[r2SCAN meta-GGA] Mg2InN in Cmcm: mass per unit volume = 4.39 g/cm³, formation energy ΔE_cp relative to the most competing phases = 61 meV per atom, atomization energy per atom = 3.21 eV atom⁻¹, N(E_F) = 0.11 per eV per atom
[r2SCAN meta-GGA] Ba4PbBi3O12 in C2/m: cell volume per atom = 16.4 Å3/atom
[r2SCAN meta-GGA] Y₂Te₃ in Fddd: largest eigenvalue of κ_lat (r2SCAN, phonon BTE, T = 300 K) = 2.78 W/m·K
[HSE06 hybrid DFT] Pr₂TiO₅ in Pnma: lattice thermal conductivity along the most conductive direction at 300 K from the Boltzmann transport equation with HSE06 = 7.47 W/m·K
[r2SCAN meta-GGA] Mg₂HfZr₂ in I4/mmm: mass per unit volume = 5.99 g/cm³, formation energy ΔE_cp relative to the most competing phases = -3 meV per atom, atomization energy per atom = 4.26 eV atom⁻¹, N(E_F) = 0.69 per eV per atom
[r2SCAN+rVV10] Ni₂PdS₄ (121) in Imma: surface formation energy = 0.98 J m⁻²
[r2SCAN+U with independent particles and r2SCAN+U's gap, at long wavelengths] rock-salt NiO: IPA birefringence Δn(0) in the static limit = 0.002, static refractive index in the independent-particle approximation = 2.31 [measured: size of the birefringence 0.003 (at 590 nm, thin layer, single antiferromagnetic domain below Néel temperature, optic axis [111], approximate), refractive index 2.37 (at 671 nm)]
[r2SCAN+U] NaNdFeWO₆ in P2₁: modulus of rigidity (G) = 54 GPa, Young's modulus E = 142 GPa